First-principles data

trigonal Al7 Mg2 (space group P-31m, no. 162) by DFT (r2SCAN) => volume per atom 17.3 A^3/atom
hexagonal Ba2 F9 Ta1 (space group P-62m, no. 189) by DFT (r2SCAN) => volume per atom 13.9 A^3/atom
K3CuF6 (space group Ia-3) by DFT (r2SCAN) => volume per atom 17.3 A^3/atom
HfSiSe (space group P-3m1) by r2SCAN+rVV10 => volume per atom 20.7 A^3/atom; vs experiment: HfSiSe (P4/nmm): volume = 18.27 Å³/atom (diffraction)